DFT results

ordered InSe0.5S0.5(110) [Pmn21], d_slab = 11.4 Å
functional: vdW-DF3-opt1
electron affinity: 5.05 eV

Mo3VS7Te [Pm], Sb substituting for S (site 7 of 7), 1 in 14
functional: HISS
density of states within about 0.4 eV of the Fermi level: 0.193 states/eV per atom

GaB3N2P2 [Cm], neutral P vacancy (next to 2 B), 32-atom cell
functional: r2SCAN+rVV10
largest shift of a host atom: 0.368 Å

scheelite-type LiBiF4(001), d_slab = 11.2 Å
functional: PBEsol
ionization energy: 7.81 eV

TiAu [P4/mmm], Ta on the Ti site, 1 out of 16
functional: r2SCAN
density of states within about 0.4 eV of the Fermi level: 1.120 states/eV per atom

Rb2KAu3Bi2 [R-3m], Te on the Bi site, 1 out of 8
functional: PBEsol
remark: doubtful
net spin moment of the cell: 0.185 μB
largest spin moment on one atom: 0.009 μB

Cd5STeSe3 [Cm]
functional: r2SCAN
mean distance from Te to its 6 nearest neighbours: 2.991 Å
mean distance from Se to its 6 nearest neighbours: 2.864 Å

LaFeO3 [Imma], neutral Fe-on-La antisite defect, 40 atoms/cell
functional: r2SCAN+rVV10
density of states within about 0.4 eV of the Fermi level: 0.215 states/eV per atom
spin polarisation near the Fermi level: -41.41 %
net spin moment of the cell: 44.59 μB
largest spin moment on one atom: 4.044 μB

Mg3Ga, slab model of the (111) surface, thickness ~12 Å, Sn replacing the outermost Ga atoms
functional: HSE06
density of states within about 0.2 eV of the Fermi level: 0.381 states/eV per atom

Rb2MnF5 [P4/mmm]
functional: CHGNet 0.3.0 (machine-learned potential)
remark: not the ground state
elastic constant C44: 8.47 GPa
Poisson's ratio (Hill average): 0.329
longitudinal speed of sound in a polycrystal: 3.274 km/s
transverse speed of sound in a polycrystal: 1.653 km/s
elastic Debye temperature: 203.1 K

Ga2S2Se [C2/m]
functional: r2SCAN+D3(BJ)
density of states within about 0.4 eV of the Fermi level: 0.177 states/eV per atom

LuRe2 [P63/mmc], (10-10) surface, 9.2 Å film
functional: HSE06
work function: 3.32 eV

L12 Pt3Al, Mo on the Al site, 1 out of 8
functional: r2SCAN
density of states within about 0.4 eV of the Fermi level: 0.524 states/eV per atom

Ga5AlP3As3 [P3m1], neutral As vacancy (site 2 of 3), 36 atoms/cell
functional: HSE06
remark: doubtful
net spin moment of the cell: 1 μB
largest spin moment on one atom: 0.125 μB

HgGaAlS3Se [P1], Sb on the Hg site, 1 out of 5
functional: r2SCAN
net spin moment of the cell: 1 μB
largest spin moment on one atom: 0.308 μB

AuCu2Ag4In2 [Cm]
functional: PBEsol
volume: 16.5 Å³/atom

Na4HF3 [Pm-3m], Li substituting for Na (next to 4 F and 2 H), 1 in 16
functional: HSE06
theoretical widest gap near the Fermi level: 6.758 eV
theoretical gap between filled and empty levels: 6.758 eV

Ni3N(11-20) [P6322], d_slab = 9.1 Å
functional: GAM
work function: 4.39 eV

Mg3VRh4(110) [P4/mmm], d_slab = 4.3 Å
functional: HSE06
net magnetic moment: 0.06 μB/atom

Cs2SbOF5 [I4mm], (100) surface, 6.3 Å film
functional: HISS
electron affinity: 1.62 eV

cubic Ca2Sn [Fm-3m], (311) surface, 11.3 Å film
functional: HSE06
work function: 3.31 eV

SC16 GaAs [Pa-3], Pb on the Ga site, 1 out of 16
functional: r2SCAN
theoretical gap between filled and empty levels: 0.000 eV

spinel MnO2, neutral O vacancy, in the oxygen-rich limit, using a cell of 24 atoms
functional: GAM
remark: not the ground state; doubtful: it includes the strain energy of another functional's geometry
formation energy: 2.28 eV

Pt2Ni(001) [I4/mmm], d_slab = 11.0 Å
functional: HSEsol
theoretical band gap: 0.00 eV

Cr2Ag2SbS6(010) [C2/m], d_slab = 16.1 Å
functional: r2SCAN
largest spin moment on one atom: 2.769 μB

CaAu2Zn5 [Immm], neutral Au-on-Zn antisite defect (10-fold site), 24 atoms/cell
functional: vdW-DF-C09
density of states within about 0.4 eV of the Fermi level: 0.368 states/eV per atom

Co3Ag2Cu2 [I4mm], (100) surface, 5.3 Å film
functional: r2SCAN
net magnetic moment: 0.81 μB/atom

PuRu2Si2 [I4/mmm], In on the Si site, 1 out of 10
functional: PBEsol
lattice constant a: 4.129 Å
lattice constant c: 9.786 Å
mean distance from the doped site to its 5 nearest neighbours: 2.605 Å
change in volume per atom: 2.507 %

Sc5RhGa4 [P4/mmm]
functional: GAM
remark: doubtful: it includes the strain energy of another functional's geometry
formation energy: -0.68 eV/atom

Sr2SnO4 [Cmce], Hf on the Sr site, 1 out of 8
functional: TPSSh
theoretical widest gap near the Fermi level: 2.797 eV
theoretical gap between filled and empty levels: 2.797 eV
lab value: undoped Sr2SnO4 (Cmce): optical gap 4.6 eV (roughly, at an unstated temperature, by optical absorption)

SrCaPtAu(110) [F-43m], d_slab = 5.1 Å
functional: TM
remark: doubtful
work function: 2.51 eV

LaYAl2 [P4/mmm], (110) surface, 10.3 Å film
functional: r2SCAN+rVV10
work function: 3.00 eV